Calculations on V3ReFeSb (vanadium rhenium iron antimonide) [No. 38] with r2SCAN meta-GGA yield a V/N of 15.7 A^3/atom.

When HfV2O7 (Pa-3) is measured, the volume is 16.77 Å³/atom (diffraction). With r2SCAN meta-GGA, we obtain for hafnium pyrovanadate (HfV2O7) [No. 14] a V/N of 18.4 A^3/atom.

Calculations on InSe [Pnnm] with r²SCAN+rVV10 yield a V/N of 26.3 A^3/atom.

With r2SCAN meta-GGA, we obtain for intermetallic Ca4Ni3Rh3Ga2 [No. 166] a V/N of 17.0 A^3/atom.